First-principles data

Compound  Symmetry  Case  Functional  Remark  Result  lab value
InB3P4  No. 121  -  GFN1-xTB (tight binding)  -  shear modulus (VRH average) 62.48 GPa; aggregate Young's modulus Y (VRH) 159.8 GPa; c11 184.7 GPa; c12 87.71 GPa; c13 86.60 GPa; c33 190.4 GPa  -
zinc-blende SiC  -  (001) plane strained biaxially by -2.4%  PBEsol  -  CBM effective mass 0.29 mₑ  unstrained SiC (zincblende, F-43m): electron mass 0.31 m_e
ZnBeS2  No. 156  -  MS2  -  CBM effective mass 0.47 mₑ  -
AlAg2Sc  No. 225  -  LDA  -  volume per atom 16.7 Å³ per atom  volume 17.68 Å³/atom (diffraction)
InBP2  P-4m2  -  PBE  doubtful: the cell and its end members may not have kept one structure  ΔH_mix relative to InP (F-43m) and BP (F-43m) 393.0 meV per atom  -
rock-salt NaBr  No. 225  -  PBE  -  mh* (harmonic average over directions) 1.051 mₑ  -
LuS  No. 225  in the unit cell of ScS  r2SCAN  -  room-temperature resistivity 15.8 micro-ohm cm  -
rock-salt CaO  Fm-3m  at 12 GPa  r2SCAN  doubtful: the cell isn't fully relaxed  volume per atom 12.8 Å³ per atom  CaO (Fm-3m) at ambient pressure: volume 13.92 Å³/atom (298 K, diffraction)
Al3Ag  No. 187  -  PBEsol  -  ρph(300 K) in the ab plane 6.349 micro-ohm cm; e-ph resistivity at room temperature (I ∥ c) 7.284 micro-ohm cm; λ 0.491; mean free path le of conduction electrons at room temperature 12.94 nm  -
MoTiN  No. 119  -  PBEsol  -  bulk elastic modulus 238 GPa  -
TiNbWAl5  P4/mmm  -  revTPSS  -  computed bandgap 0.00 eV  -
D022 Al3Ti  -  -  PBEsol  -  room-temperature resistivity 10.0 micro-ohm cm  Al3Ti (I4/mmm): resistivity 20 μΩ cm (film, approximate value)
hcp Y  -  external pressure of 4 GPa  LDA  -  computed bandgap 0.00 eV  Y (α, P63/mmc) at ambient pressure: band gap 0 eV (a metal, no gap)
SnCa  No. 63  -  optB88-vdW  -  volume per atom 30.9 Å³ per atom  -
stishovite (SiO2)  -  -  GW (G0W0@PBE)  -  computed lowest direct band-gap energy E_dir 8.323 eV  optical gap 8.75 eV (single crystal, 290 K, optical absorption threshold)
wurtzite CdTe  P63mc  -  LDA  -  computed bandgap 0.53 eV  CdTe (P63mc): band gap 1.47 eV (film, UV-Vis absorption)
TiSi2C3  No. 119  -  PBEsol  doubtful  CBM effective mass 0.30 mₑ  -
InAg  No. 187  -  PBE  -  bulk resistivity × MFP, basal plane 11.17 10⁻¹⁶ Ω m²; product of resistivity and electron mean free path along the c direction 11.56 10⁻¹⁶ Ω m²  -
TiW4  No. 166  -  WC  doubtful: it includes the strain energy of another functional's geometry  formation energy from the elements -0.11 eV per atom  -
zinc-blende AlP  -  external pressure of 3 GPa  PBE0  -  computed lowest direct band-gap energy E_dir 5.208 eV  AlP (cubic, F-43m) at ambient pressure: smallest direct gap 3.6 eV (4.2 K, at Γ point)
ceria (CeO2)  No. 225  external pressure of 10 GPa  PBEsol  doubtful  CBM effective mass 2.87 mₑ  -
InGa2ScN4  No. 65  -  PBEsol  -  electronic DOS in a window of about ±0.2 eV centered on the Fermi energy 0.091 states/eV per atom  -
L12 TiPd3  Pm-3m  on the lattice of TiZn3  PBE  doubtful  electronic DOS in a window of about ±0.2 eV centered on the Fermi energy 0.360 states/eV per atom  -
Pt2Mo5Nb  No. 115  -  PBE  -  computed bandgap 0.00 eV  -
WVSi4  No. 65  -  PBEsol  -  ρ 7.400 g cm⁻³; mean nearest-neighbour (NN) spacing 2.564 angstrom; cell length a 4.476 angstrom; unit-cell parameter b 7.787 angstrom; c lattice constant 4.470 angstrom; average nearest-neighbor distance at the 10-coordinate V site 2.582 angstrom  -
Ba2N  No. 166  -  r2SCAN+SOC  -  electronic DOS in a window of about ±0.2 eV centered on the Fermi energy 0.514 states/eV per atom; Fermi-surface average of vF 3.159 10⁵ m/s  -
Zr2VCN2  No. 156  -  PBE  -  volume per atom 11.2 Å³ per atom  -
W2TaTi  No. 123  -  PBEsol  -  mean ρ0 × λ over crystal directions 4.705 10⁻¹⁶ Ω m²; bulk resistivity × MFP, basal plane 4.796 10⁻¹⁶ Ω m²; product of resistivity and electron mean free path along the c direction 4.533 10⁻¹⁶ Ω m²; Voigt-Reuss-Hill Poisson ratio ν_VRH 0.370; longitudinal wave velocity of the polycrystalline aggregate 4.568 km/s; polycrystalline shear wave velocity 2.075 km/s  -
KLuS2  R-3m  -  PBEsol  -  c13 26.37 GPa; c33 85.05 GPa; c44 30.87 GPa; Voigt-Reuss-Hill Poisson ratio ν_VRH 0.230; longitudinal wave velocity of the polycrystalline aggregate 4.378 km/s; polycrystalline shear wave velocity 2.592 km/s  -
D022 Al3V  No. 139  (001) plane strained biaxially by +2%  LAK  -  computed bandgap 0.00 eV  -
sudburyite (PdSb)  No. 194  -  PET-OMAD-S (machine-learned potential)  -  c44 41.28 GPa; Voigt-Reuss-Hill Poisson ratio ν_VRH 0.381; longitudinal wave velocity of the polycrystalline aggregate 4.003 km/s; polycrystalline shear wave velocity 1.754 km/s; elastic Debye temperature θD 216.5 K  -
zinc-blende AlAs  -  -0.5% [111] uniaxial strain  PBEsol on HSE06 bands with spin–orbit coupling  -  isotropically averaged electron mobility μe at room temperature 460.3 cm2/V·s; μn (∥ stress, 300 K) 438.2 cm2/V·s; electron mobility μe at room temperature averaged over directions normal to the stress axis 471.3 cm2/V·s; orientation-averaged mobility of holes at room temperature 224.9 cm2/V·s; μh along the stress axis at room temperature 377.9 cm2/V·s; average hole mobility perpendicular to the stress at room temperature 148.5 cm2/V·s  unstrained AlAs (F-43m): electron mobility 280 cm²/(V s) (300 K, Hall mobility, highest experimental value); unstrained AlAs (zincblende, F-43m): hole mobility 0.02 m²/(V s) (298 K)